Simulation summary

When Si2CGe in R3m (-0.5% uniaxial strain along [0001]) is calculated with GGA-PBE, the average volume per atom is 15.5 Å³ per atom. When Si3C2Ge in P3m1 (at 5 GPa) is calculated with GFN1-xTB (tight binding), the average volume per atom is 14.4 Å³ per atom. We ran r²SCAN on Ir2BaP2 in I4/mmm and found that its average volume per atom is 20.1 Å³ per atom. As measured, it has a volume of 19.58 Å³/atom (diffraction). We ran GGA-PBE on Ti2CaBaO6 in P4/mmm and found that its average volume per atom is 12.4 Å³ per atom.